Computed values

Formula & Symmetry & Case & Theory & Remark & Result & experimental value \\
\hline
zirconium tungsten carbide ZrW3C4 & R-3m, rhombohedral & - & PBEsol & - & electronic DOS in a window of about ±0.2 eV centered on the Fermi energy 0.412 states/eV per atom; G_VRH 187.8 GPa; VRH-averaged elastic modulus E 477.5 GPa; elastic tensor component C11 578.1 GPa; elastic tensor component C12 203.1 GPa; elastic tensor component C13 258.0 GPa & - \\
Rb2Sn2H5Br & P4/mmm, tetragonal & at 2 GPa & PBE & doubtful & electronic DOS in a window of about ±0.2 eV centered on the Fermi energy 0.065 states/eV per atom & - \\
indium monosulfide (InS) & Pnma, orthorhombic & - & PBE & - & electronic DOS in a window of about ±0.2 eV centered on the Fermi energy 0.230 states/eV per atom; energy per atom referenced to the Pnnm structure 107.8 meV/atom & - \\
fcc palladium & - & - & TPSS & - & electronic DOS in a window of about ±0.2 eV centered on the Fermi energy 2.119 states/eV per atom; Fermi-surface average of vF 2.908 10⁵ m/s & - \\
Au & Fm-3m & +1.6% biaxial strain in the (001) plane & r2SCAN & - & electronic DOS in a window of about ±0.2 eV centered on the Fermi energy 0.270 states/eV per atom; Fermi-surface average of vF 14.17 10⁵ m/s & - \\
D022 MoAl3 & - & - & PBEsol & - & electronic DOS in a window of about ±0.2 eV centered on the Fermi energy 0.761 states/eV per atom; Fermi-surface average of vF 3.113 10⁵ m/s & - \\
TiNbCo4 & F-43m & - & LDA & - & electronic DOS in a window of about ±0.2 eV centered on the Fermi energy 1.525 states/eV per atom; largest local spin magnetic moment μ_spin 0.000 μB & - \\
ZrZn3 & P63/mmc & - & PBEsol & - & electronic DOS in a window of about ±0.2 eV centered on the Fermi energy 0.413 states/eV per atom & - \\
tin niobium titanium oxide Sn2NbTiO6 & I4mm, tetragonal & - & PBEsol & - & electronic DOS in a window of about ±0.2 eV centered on the Fermi energy 0.235 states/eV per atom & - \\
fcc iridium & Fm-3m, cubic & - & PBE & - & electronic DOS in a window of about ±0.2 eV centered on the Fermi energy 0.941 states/eV per atom; Fermi-surface average of vF 7.729 10⁵ m/s; G_VRH 231.9 GPa; VRH-averaged elastic modulus E 572.5 GPa; elastic tensor component C11 607.6 GPa; elastic tensor component C12 234.6 GPa & shear modulus 209 GPa (polycrystal, 298 K), Young's modulus 517 GPa (polycrystal, annealed), C11 580 GPa (single crystal, 300 K), C12 242 GPa (single crystal, 300 K) \\
Ti2Te3S & - & sheet & LDA & - & electronic DOS in a window of about ±0.2 eV centered on the Fermi energy 0.649 states/eV per atom & - \\
Pb5C4Ge & P3m1, trigonal & - & PBEsol & - & electronic DOS in a window of about ±0.2 eV centered on the Fermi energy 0.221 states/eV per atom & - \\
HgAlZr2O6 & Pmm2 & at 5 GPa & PW91 & - & electronic DOS in a window of about ±0.2 eV centered on the Fermi energy 0.216 states/eV per atom & - \\
titanium trialuminide (TiAl3) & Pmm2, orthorhombic & - & PBEsol & - & electronic DOS in a window of about ±0.2 eV centered on the Fermi energy 0.663 states/eV per atom; G_VRH 67.12 GPa; VRH-averaged elastic modulus E 165.8 GPa; energy per atom referenced to the I4/mmm structure 159.9 meV/atom; Poisson's ratio (Voigt–Reuss–Hill average) 0.235; polycrystalline longitudinal sound velocity 7.590 km/s & TiAl3 (tI8, I4/mmm): shear modulus 93 GPa (polycrystal, average of single-crystal constants); TiAl3 (I4/mmm): Young's modulus 215 GPa, Poisson's ratio 0.16 (single crystal) \\
platinum palladium nickel silicide PtPd2Ni3Si3 & Pm, monoclinic & +2% biaxial strain in the (001) plane, other dimensions held & PBE & - & electronic DOS in a window of about ±0.2 eV centered on the Fermi energy 0.259 states/eV per atom; strain energy 10.99 meV/atom; average of the two in-plane principal stresses (tension taken as positive) 6.812 GPa & - \\
1T-TaS2 & P-3m1 & - & PBE+D3(BJ) & - & electronic DOS in a window of about ±0.2 eV centered on the Fermi energy 0.462 states/eV per atom; Fermi-surface average of vF 5.633 10⁵ m/s; G_VRH 41.40 GPa; VRH-averaged elastic modulus E 98.65 GPa; elastic tensor component C11 185.5 GPa; elastic tensor component C12 31.48 GPa & - \\
tantalum tungsten telluride TaWTe4 & - & sheet, -2% biaxial strain in its plane & LDA+SOC & - & electronic DOS in a window of about ±0.2 eV centered on the Fermi energy 0.633 states/eV per atom & - \\
Mo2CSi & R-3m, rhombohedral & - & vdW-DF-cx & - & electronic DOS in a window of about ±0.2 eV centered on the Fermi energy 0.765 states/eV per atom; Fermi-surface average of vF 3.939 10⁵ m/s & - \\
Mn-Co-Pt compound Mn3Co3Pt2 & P4mm, tetragonal & -1.2% uniaxial strain along [110] & PBE & not the ground state & electronic DOS in a window of about ±0.2 eV centered on the Fermi energy 0.947 states/eV per atom; spin polarization around the Fermi energy -31.98 %; largest local spin magnetic moment μ_spin 3.456 μB; strain energy 1.089 meV/atom; tension-positive uniaxial stress -2.562 GPa & - \\
scandium nitride (ScN) & Fm-3m, cubic & +1% uniaxial strain along [111] & PBEsol & - & electronic DOS in a window of about ±0.2 eV centered on the Fermi energy 0.030 states/eV per atom; strain energy 1.302 meV/atom; tension-positive uniaxial stress 4.025 GPa & - \\
Co-Fe compound CoFe & Pm-3m, cubic & - & PBEsol & - & electronic DOS in a window of about ±0.2 eV centered on the Fermi energy 0.753 states/eV per atom; spin polarization around the Fermi energy -64.68 %; largest local spin magnetic moment μ_spin 2.683 μB & ordered moment 2.9 μB (for Fe, ordered alloy, neutron diffraction and magnetometer) \\
PtCuAl4 & P4/mmm & at 6 GPa & revTPSS & - & electronic DOS in a window of about ±0.2 eV centered on the Fermi energy 0.339 states/eV per atom & - \\
Au-In-Sn compound Au6InSn & P4/mmm, tetragonal & - & BLYP & - & electronic DOS in a window of about ±0.2 eV centered on the Fermi energy 0.389 states/eV per atom & - \\
titanium monosilicide (TiSi) & Cmmm, orthorhombic & -1% biaxial strain in the (001) plane & WC & - & electronic DOS in a window of about ±0.2 eV centered on the Fermi energy 0.553 states/eV per atom & - \\
strontium hafnium niobium oxide Sr2HfNbO6 & P4/mmm, tetragonal & - & PBEsol & - & electronic DOS in a window of about ±0.2 eV centered on the Fermi energy 0.238 states/eV per atom & - \\
YSc2N3 & I4/mmm & -2.25% biaxial strain in the (110) plane, other dimensions held & BLYP & - & electronic DOS in a window of about ±0.2 eV centered on the Fermi energy 0.018 states/eV per atom & - \\
vanadium nickel silicide VNiSi & F-43m, cubic & - & rev-vdW-DF2 & - & electronic DOS in a window of about ±0.2 eV centered on the Fermi energy 1.342 states/eV per atom; Fermi-surface average of vF 1.428 10⁵ m/s; spin polarization around the Fermi energy 76.79 %; largest local spin magnetic moment μ_spin 0.730 μB & - \\
La-Au-In compound LaAuIn & P-62m, hexagonal & on the lattice of LaRhIn & r2SCAN & - & electronic DOS in a window of about ±0.2 eV centered on the Fermi energy 0.370 states/eV per atom & - \\
Ti2VCN2 & P-3m1, trigonal & +0.8% uniaxial strain along [0001] & PBE & doubtful & electronic DOS in a window of about ±0.2 eV centered on the Fermi energy 0.483 states/eV per atom; strain energy 0.779 meV/atom; tension-positive uniaxial stress 3.385 GPa & - \\
hafnium silicide Hf3Si2 & P4/mbm, tetragonal & - & PBEsol & - & electronic DOS in a window of about ±0.2 eV centered on the Fermi energy 0.691 states/eV per atom & - \\
yttrium scandium iron antimonide Y3Sc3FeSb2 & Amm2, orthorhombic & +1% uniaxial strain along [010] & PBEsol & - & electronic DOS in a window of about ±0.2 eV centered on the Fermi energy 1.043 states/eV per atom; strain energy 0.597 meV/atom; tension-positive uniaxial stress 0.803 GPa & - \\
magnesium copper oxide Mg2CuO3 & Immm, orthorhombic & +1.6% uniaxial strain along [010] & PBE & - & electronic DOS in a window of about ±0.2 eV centered on the Fermi energy 0.460 states/eV per atom; spin polarization around the Fermi energy -81.51 %; largest local spin magnetic moment μ_spin 0.593 μB; strain energy 0.859 meV/atom; tension-positive uniaxial stress 2.362 GPa & - \\